{"formula": "Ca2Fe2O5", "sg": "Ima2", "xc": "r²SCAN+U", "bulk modulus [GPa]": 137}
{"formula": "Y4CoTe", "sg": "Pnma", "xc": "r²SCAN", "bulk modulus [GPa]": 55}
{"formula": "SrSm2Al2O7", "sg": "I4/mmm", "xc": "r²SCAN", "bulk modulus [GPa]": 189, "experimental value": "bulk modulus = 159.8 GPa (polycrystal, sound velocity)"}
{"formula": "orthorhombic La2Mg4RuCu", "sg": "Amm2", "xc": "r²SCAN", "bulk modulus [GPa]": 49}
{"formula": "tetragonal MnPd6In", "sg": "P4/mmm", "xc": "r²SCAN", "bulk modulus [GPa]": 162}
{"formula": "orthorhombic ordered W0.25Mo0.75", "sg": "Immm", "xc": "r²SCAN", "bulk modulus [GPa]": 285}
{"formula": "tetragonal Pd5SbSe2", "sg": "I4/mmm", "xc": "r²SCAN+rVV10", "bulk modulus [GPa]": 48}
{"formula": "monoclinic Ni8Ga2Si", "sg": "C2/m", "xc": "r²SCAN", "bulk modulus [GPa]": 207}
{"formula": "orthorhombic V2Co3Ru", "sg": "Cmmm", "xc": "r²SCAN", "bulk modulus [GPa]": 209}
{"formula": "rhombohedral TiTa3Fe8", "sg": "R3m", "xc": "r²SCAN", "bulk modulus [GPa]": 183}
{"formula": "LaMg2In2", "sg": "I4/mmm", "xc": "r²SCAN", "bulk modulus [GPa]": 51}
{"formula": "Sc8Ga2Sn", "sg": "C2/m", "xc": "r²SCAN", "bulk modulus [GPa]": 69}
{"formula": "Ca4Pd2Al3", "sg": "C2/m", "xc": "r²SCAN", "bulk modulus [GPa]": 40}
{"formula": "AlSnAsO6", "sg": "P-31c", "xc": "r²SCAN", "bulk modulus [GPa]": 228}
{"formula": "tetragonal Sr2ScPd3Sn4", "sg": "P-4m2", "xc": "r²SCAN", "bulk modulus [GPa]": 72}
{"formula": "beta-lithium metastannate", "xc": "r²SCAN", "bulk modulus [GPa]": 99}
{"formula": "tetragonal cobalt difluoride (CoF2)", "sg": "P42/mnm", "xc": "r²SCAN+U", "bulk modulus [GPa]": 116, "experimental value": "bulk modulus = 102 GPa"}
{"formula": "hexagonal Zr3IrGa5", "sg": "P-62m", "xc": "r²SCAN", "bulk modulus [GPa]": 138}
{"formula": "monoclinic MgPSeS2", "sg": "C2/m", "xc": "r²SCAN+rVV10", "bulk modulus [GPa]": 28}
{"formula": "hexagonal La2Mg3Zn3Ge3", "sg": "P-62m", "xc": "r²SCAN", "bulk modulus [GPa]": 72}
{"formula": "orthorhombic K2Hf2O5", "sg": "Pnna", "xc": "r²SCAN", "bulk modulus [GPa]": 96}
{"formula": "BaAu6Zn", "sg": "R-3m", "xc": "r²SCAN", "bulk modulus [GPa]": 85}
{"formula": "orthorhombic Sc2Ru2Al", "sg": "Immm", "xc": "r²SCAN", "bulk modulus [GPa]": 133}
{"formula": "rhombohedral Nb2WSe4S2", "sg": "R3m", "xc": "r²SCAN+rVV10", "bulk modulus [GPa]": 51}
{"formula": "tetragonal V6MoRu", "sg": "P4/mmm", "xc": "r²SCAN", "bulk modulus [GPa]": 226}
{"formula": "cubic Sc4As3Se", "sg": "Pm-3m", "xc": "r²SCAN", "bulk modulus [GPa]": 93}
{"formula": "Ca2RuSnN", "sg": "P4/mmm", "xc": "r²SCAN", "bulk modulus [GPa]": 77}
{"formula": "La2AuAl3", "sg": "P63/mmc", "xc": "r²SCAN", "bulk modulus [GPa]": 80}
{"formula": "hexagonal Mg4Al3", "sg": "P6/mmm", "xc": "r²SCAN", "bulk modulus [GPa]": 55}
{"formula": "tetragonal Sc6Sn2CN", "sg": "P4/mmm", "xc": "r²SCAN", "bulk modulus [GPa]": 112}
{"formula": "monoclinic K3FeSe3", "sg": "P21/c", "xc": "r²SCAN+rVV10", "bulk modulus [GPa]": 20}
{"formula": "Gd3MgO", "sg": "Pm-3m", "xc": "r²SCAN", "bulk modulus [GPa]": 67}